DFT results

Calculations on TiNb$_{3}$W$_{2}$Al$_{2}$ (I4mm, No. 107) with rMS-RPBEl yield a volume of 16.7 Å^3/atom. With DFT (r2SCAN), we obtain for Ag$_{4}$NiAu (P4/mmm, No. 123) a calculated bandgap of 0.00 eV. With TASK, we obtain for KNaSrSn (F-43m) (on the lattice of KNaCaSn) a calculated minimum vertical band gap of 2.262 eV. With DFT (PBEsol), we obtain for Mg$_{3}$ZnSe$_{4}$ (Cmmm, No. 65) a formation enthalpy of -1.03 eV/atom. Calculations on Ca$_{3}$SSe$_{2}$ (Immm, No. 71) with DFT (r2SCAN) (remark: without LO-TO splitting) yield an ω$_{max}$(Γ) of 230 cm⁻¹. With SevenNet-0+D3(BJ) (machine-learned potential), we obtain for Na2TeO4 (I-42m) a volume of 19.0 Å^3/atom. In the lab, Na2TeO4 (Pbcn) shows a volume of 13.22 Å³/atom (diffraction). Calculations on magnesium carbodiimide (R$\bar{3}$m, No. 166) with DFT (LDA) yield a volume of 10.6 Å^3/atom. Calculations on Pb5S2Se2Te (R3m) with PET-OMat-S (machine-learned potential) (remark: without LO-TO splitting) yield an ω$_{max}$(Γ) of 210 cm⁻¹. Calculations on Au$_{2}$AgCu (Immm, No. 71) with hybrid DFT (HSE06) yield a wavenumber of the lowest-lying optical phonon at the Brillouin zone centre (negative if imaginary) of 74.86 cm⁻¹. Calculations on Ta$_{2}$VMo$_{3}$ (P4/mmm, No. 123) with DFT (r2SCAN) yield a basal-plane ρ$_{e}$-ph at room temperature of 5.810 micro-ohm cm, an e-ph resistivity at room temperature (I ∥ c) of 7.070 micro-ohm cm, an electron-phonon coupling constant λ of 0.354 and an electronic MFP λ$_{e}$ (T = 300 K) of 12.07 nm. Calculations on LaSi2NbO8 (I-4) with DFT (LDA) (remark: doubtful: it includes the strain energy of another functional's geometry) yield a formation enthalpy of -3.18 eV/atom. With HSE06+D3(BJ), we obtain for V$_{2}$TiWS$_{8}$ (Pmm2, No. 25) a near-Fermi-level density of states (DOS, window half-width ≈ 0.4 eV) of 0.142 states/eV per atom, a spin polarization near E$_{F}$ of 26.24 % and a highest spin magnetic moment among all atomic sites of 0.929 μB.